Computed values

Measurements on the (110) surface of InP (F-43m) find a surface energy of 0.86 J/m² ((110) face, fracture surface energy). The (110) surface of zinc-blende InP (F-43m) (6.3 Å film) was studied in Vashishta (force field), where its surface energy σ equals 0.60 J/m².

Within r²SCAN, the Co1 Si1 Ti1 (001) surface (Pnma) (13.8 Å slab) is found to have a DOS within ~0.2 eV of E_F of 0.963 states/eV per atom.

Within rev-vdW-DF2, Ge4 S1 Se2 Te1 (Pm) is found to have a bulk elastic modulus of 28 GPa.

Within GGA-PBE, the Al1 As1 Ga3 P3 (112̄0) surface (R3m) (7.8 Å slab) is found to have a computed E_gap of 1.19 eV.

The (111) surface of γ′-Ni3Al (Pm-3m) (6.1 Å film) was studied in r²SCAN (remark: doubtful), where its work function equals 4.79 eV.

Within GGA-PBE, Co1 Cu2 (P3̄m1) is found to have a DOS within ~0.2 eV of E_F of 0.760 states/eV per atom, an average band velocity magnitude at E_F of 4.072 10⁵ m/s, a near-E_F spin polarization of -56.22 % and a maximum local spin moment of 1.601 Bohr magnetons.

Within PBEsol+D3, a sheet of In2TeSe (P63mc) (1 layer) is found to have a computed smallest valence-to-conduction band gap at the same k-point of 1.246 eV.

In experiments on bulk CsCl (Pm-3m), the band gap is 8.3 eV. The (001) surface of rock-salt CsCl (Fm-3m) (10.6 Å film) was studied in HSE, where its computed smallest valence-to-conduction band gap at the same k-point equals 5.749 eV.